Simulation summary

| Crystal | Symmetry | Functional | Atomic volume [Å³ per atom] | observed |
|---|---|---|---|---|
| Fe4Pd4Ni5 | I4/m, No. 87 | PET-OMat-S (machine-learned potential) | 12.7 | - |
| AgP2F12 | P-1, No. 2 | vdW-DF-cx | 12.3 | - |
| LaCuO3 | Pbcm | SevenNet-l3i5 (machine-learned potential) | 14.2 | LaCuO3 (P4/mmm): volume 11.59 Å³/atom (diffraction) |
| SrPbCu4O6 | C2/m, No. 12 | r2SCAN | 13.5 | - |